Simulation summary

With PBE, we obtain for MnIrGa in P3m1 a volume of 13.8 A^3/atom.
Calculations on AuIrF₈ in C2/m with PBE yield a density ρ of 5.05 g/cm^3, an energy above the lowest-energy combination of other phases of 67 meV/atom and an E_coh of 3.22 eV/atom.
With r²SCAN, we obtain for CuGeTeO6 in C2 a volume of 10.8 A^3/atom.
With r²SCAN, we obtain for NaCuCdS2 in P3m1 a density ρ of 4.36 g/cm^3, an energy above the lowest-energy combination of other phases of 10 meV/atom and an E_coh of 3.19 eV/atom.
With r2SCAN+U, we obtain for ilmenite-type NiMnO₃ in R3̄ a density ρ of 5.67 g/cm^3 and an energy above the lowest-energy combination of other phases of -45 meV/atom.
With r2SCAN+rVV10, we obtain for TlAuS in Pmma a bulk modulus B0 of 33 GPa.
With PBE, we obtain for RbAlF4 in I41/a an E_form of -3.32 eV/atom.
With r2SCAN+U, we obtain for YFe(BO3)2 in P-31c a density ρ of 4.18 g/cm^3 and an energy above the lowest-energy combination of other phases of 24 meV/atom.
With r2SCAN+rVV10, we obtain for PbSnSeS in Pmc2₁ a magnetization M of 0.00 Bohr magnetons per atom.
Calculations on GdAl2Si2C4 in P-3m1 with r²SCAN yield a volume of 11.6 A^3/atom.
With r²SCAN, we obtain for CuPtSbS3 in P21 a volume of 18.9 A^3/atom.
With HSE06, we obtain for La₃SbO₃F₃ in R3̄m a calculated minimum direct energy gap of 2.48 eV.
With PBE, we obtain for CuCo3O6 in R3 a calculated VBM–CBM gap of 0.00 eV.
Calculations on LaY₄N₅ in C2/m with r²SCAN yield a magnetization M of 0.00 Bohr magnetons per atom.
With r²SCAN, we obtain for GdAu6Cd in Fm-3m a density ρ of 15.71 g/cm^3, an energy above the lowest-energy combination of other phases of 128 meV/atom, an E_coh of 3.51 eV/atom and a density of states at the Fermi energy of 0.44 per eV per atom.
Calculations on OsO₃ in Pmmm with r²SCAN yield a magnetization M of 0.00 Bohr magnetons per atom.
Calculations on LiSr₄As₂Te in I4/mcm with PBE yield a density ρ of 4.04 g/cm^3, an energy above the lowest-energy combination of other phases of 136 meV/atom, an E_coh of 3.09 eV/atom and a density of states at the Fermi energy of 0.11 per eV per atom.
In experiments on Li2CrO4 (R-3), the volume is 12.68 Å³/atom (diffraction). Calculations on Li₂CrO₄ in I4̄2m with PBE yield a volume of 13.1 A^3/atom.
Calculations on LaCuO(BO₃) in P6̄ with r²SCAN yield a largest atomic magnetic moment of 0.58 Bohr magnetons, a magnetization of 0.00 T and an energy by which FM order is favored over the best competing order of -153 meV per magnetic atom.
With HSE06, we obtain for Sc₂SeS₂ in Immm a calculated VBM–CBM gap of 2.06 eV.
Calculations on Tl₅SmTe₄ in P1̄ with r2SCAN+rVV10 yield a density ρ of 8.37 g/cm^3 and an energy above the lowest-energy combination of other phases of 48 meV/atom.
Calculations on W4NiSi3 in I4/mcm with r²SCAN yield a density ρ of 13.39 g/cm^3, an energy above the lowest-energy combination of other phases of 67 meV/atom, an E_coh of 6.52 eV/atom and a density of states at the Fermi energy of 0.47 per eV per atom.
With PBE, we obtain for TbPd₅In₄ in C2/m a bulk modulus B0 of 109 GPa.
Calculations on Ta₃NbIrPt₃ in Pmm2 (no spin) with PBE yield a density ρ of 17.86 g/cm^3, an E_coh of 7.53 eV/atom and a density of states at the Fermi energy of 0.94 per eV per atom.